Within PET-OMAD-S (machine-learned potential), La3BiSe2 (space group No. 164) is found to have a mean atomic volume of 30 Å^3/atom. CdSe (cadmium(II) selenide) (space group No. 194) (started as NiAs type) was studied in DFT-LDA, where its mean atomic volume equals 22 Å^3/atom. When CdSe (P63mc) is measured, the volume is 28.05 Å³/atom (diffraction). BaPb2Te3 (space group No. 164) (-1% biaxial strain in the (0001) plane) was studied in MACE-MPA-0 (machine-learned potential), where its mean atomic volume equals 38 Å^3/atom. MgZn3STe3 (space group No. 38) (-1% uniaxial strain along [100]) was studied in PET-OMat-S (machine-learned potential), where its mean atomic volume equals 28 Å^3/atom. Within MACE-MPA-0 (machine-learned potential), Co4NiPt4Cu (space group Cm) is found to have a mean atomic volume of 13 Å^3/atom. KNiO6I (space group P312) (+1.2% uniaxial strain along [0001]) was studied in PET-OMat-S (machine-learned potential), where its mean atomic volume equals 15 Å^3/atom. Cs2GeCl3Br (space group No. 107) was studied in DFT (PBEsol), where its mean atomic volume equals 34 Å^3/atom. beta-uranium disilicide (+3% biaxial strain in the (10-10) plane) was studied in hybrid DFT (HSE06), where its mean atomic volume equals 19 Å^3/atom. When unstrained USi2 (P6/mmm) is measured, the volume is 20.08 Å³/atom (diffraction). Within PET-OMAD-S (machine-learned potential), K3NaAu2As2 (space group No. 6) (at 2 GPa) is found to have a mean atomic volume of 25 Å^3/atom. Within DFT (r2SCAN), Pb2GeSiP4 (space group No. 82) is found to have a mean atomic volume of 23 Å^3/atom. AlB2-type CrB2 (space group P6/mmm) was studied in DFT (r2SCAN) (remark: doubtful), where its mean atomic volume equals 8 Å^3/atom. In the lab, it shows a volume of 7.82 Å³/atom (diffraction). Within DFT (r2SCAN), MgCd2Hg2Te5 (space group No. 8) is found to have a mean atomic volume of 35 Å^3/atom. Within SevenNet-l3i5 (machine-learned potential), TaCo5 (space group P-62m) is found to have a mean atomic volume of 12 Å^3/atom. PdIn (space group Pm-3m) (-1.5% biaxial strain in the (111) plane) was studied in hybrid DFT (HSE06), where its mean atomic volume equals 17 Å^3/atom. Within mBEEF, wurtzite CdS (space group P63mc) is found to have a mean atomic volume of 26 Å^3/atom. Experimentally, it has a volume of 25.12 Å³/atom (diffraction). C8H4N2S2 (space group No. 14) (at 6 GPa) was studied in r²SCAN+D3(BJ), where its mean atomic volume equals 9 Å^3/atom. Experimentally, C8H4N2S2 (P21/c) at ambient pressure has a volume of 11.69 Å³/atom (153 K, diffraction). Within MACE-MPA-0 (machine-learned potential), ErCu2As2 (space group No. 164) is found to have a mean atomic volume of 18 Å^3/atom. TiSe (titanium(II) selenide) (space group No. 187) was studied in hybrid DFT (HSE06), where its mean atomic volume equals 17 Å^3/atom. As measured, TiSe (P63/mmc) has a volume of 17.06 Å³/atom (diffraction). Within DFT (PBEsol), Ga4NP3 (space group No. 156) (at 3 GPa) is found to have a mean atomic volume of 17 Å^3/atom. Within hybrid DFT (HSE06), SrCa5Pt3Li3 (space group No. 8) (at 2 GPa) is found to have a mean atomic volume of 27 Å^3/atom. Within DFT (PBEsol), Y4Ni4Ga (space group No. 12) is found to have a mean atomic volume of 19 Å^3/atom. Within r²SCAN+rVV10, C2H2N2Se (space group Pnma) is found to have a mean atomic volume of 15 Å^3/atom. Within hybrid DFT (HSE06), Co2AlGa2 (space group P-3m1) is found to have a mean atomic volume of 13 Å^3/atom. hexagonal close-packed lutecium (+0.75% uniaxial strain along [11-20]) was studied in DFT (r2SCAN), where its mean atomic volume equals 29 Å^3/atom. As measured, unstrained Lu (P63/mmc) has a volume of 29.50 Å³/atom (diffraction). Within DFT (r2SCAN), Ba2Ni3O8 (space group No. 12) is found to have a mean atomic volume of 13 Å^3/atom. Pd3Pb4 (space group No. 12) was studied in DFT (PBEsol), where its mean atomic volume equals 22 Å^3/atom. Within DFT (r2SCAN), AlCuF6 (space group R-3) is found to have a mean atomic volume of 11 Å^3/atom. SiP (silicon monophosphide) (space group No. 58) (at 8 GPa) was studied in DFT (PBEsol), where its mean atomic volume equals 16 Å^3/atom. Experiment gives SiP (Cmc21) at ambient pressure a volume of 20.64 Å³/atom (293 K, diffraction). Within DFT (r2SCAN), Mg3P2 (trimagnesium diphosphide) (space group No. 12) is found to have a mean atomic volume of 20 Å^3/atom. Measurements on Mg3P2 (Pn-3m) find a volume of 20.75 Å³/atom (diffraction). Within DFT (r2SCAN), Lu2Bi4O9 (space group C2/m) is found to have a mean atomic volume of 15 Å^3/atom. Within DFT (PBEsol), In2Al3AsP4 (space group No. 160) (+0.8% biaxial strain in the (0001) plane) is found to have a mean atomic volume of 23 Å^3/atom. UCoGa5 (space group No. 123) was studied in DFT (r2SCAN), where its mean atomic volume equals 17 Å^3/atom. Experiment gives it a volume of 17.21 Å³/atom (diffraction).